With PW91, we obtain for tetragonal Ti₂Pt₂GeSi (space group P4̄m2) (-0.75% isotropic strain within the (001) plane) an E_strain of 1.185 meV per atom and a mean in-plane normal stress in the tension-positive convention of -1.434 GPa.

With DFT-PBE, we obtain for tetragonal Mg₇MnAs₄ (space group P4̄2m) a mean atomic volume of 23.2 Å^3/atom.

With DFT-PBEsol, we obtain for delafossite copper indium oxide (space group R3̄m) (+0.8% isotropic strain within the (112̄0) plane) a lattice parameter c of 17.45 angstrom, a D_calc of 6.331 g/cm3, an average nearest-neighbor distance ⟨d_NN⟩ of 1.923 angstrom, a shortest center-to-vertex distance in the In coordination polyhedron of 2.188 angstrom, a maximum distance from In to its first-shell neighbors of 2.201 angstrom and a strain perpendicular to the (112̄0) plane of -0.809 %. Measurements on unstrained CuInO2 (3-layer polytype, R-3m) find a = 3.29, c = 17.39 Å (powder).

Calculations on trigonal SnSSe (space group P3̄m1) (in the unit cell of ZrSSe) with PBE+D3(BJ) yield a C33 of 42.45 GPa, a C44 of 12.55 GPa and a ν_H of 0.267.